Simulation summary

orthorhombic Sc₃CuZn₂CdSi₂ (space group Amm2) by PET-MAD-S 1.6 (machine-learned potential) -> volume 17 Å³/atom
cassiterite (stannic oxide) by MS2 -> volume 12 Å³/atom; vs measured: volume 11.92 Å³/atom (diffraction)
thortveitite-type magnesium pyroarsenate (space group C2/m) by MACE-MPA-0 (machine-learned potential) -> volume 12 Å³/atom; vs measured: volume 11.77 Å³/atom (diffraction)
tetragonal CrPd₃ (space group I4/mmm) by DFT-PBEsol -> volume 14 Å³/atom
HfAu4Zn (space group C2/m) by hybrid DFT (HSE06) -> volume 18 Å³/atom
trigonal CaSnTeO₆ (space group P312) by MACE-MPA-0 (machine-learned potential) -> volume 14 Å³/atom
In2AlN3 (space group P3m1), +1% uniaxial strain along [0001] by DFT-PBEsol -> volume 14 Å³/atom
tetragonal Mn₆In₂N (space group P4/mmm) by DFT-PBEsol -> volume 12 Å³/atom
hexagonal Al₄SiC₄ (space group P6₃mc), under uniaxial strain of +2% in the [0001] direction by SevenNet-l3i5 (machine-learned potential) -> volume 12 Å³/atom; vs measured: unstrained Al4SiC4 (P63mc): volume 11.20 Å³/atom (298 K, diffraction)
tetragonal Pt₄Ag₂InGa (space group P4/mmm), -1% isotropic strain within the (001) plane by DFT (r2SCAN) -> volume 16 Å³/atom
orthorhombic SrRh₂SiGe (space group Fmm2), I4mm site ordering by DFT-PBEsol -> volume 18 Å³/atom
Hf5Se4 (space group I4/m) by hybrid DFT (HSE06) -> volume 21 Å³/atom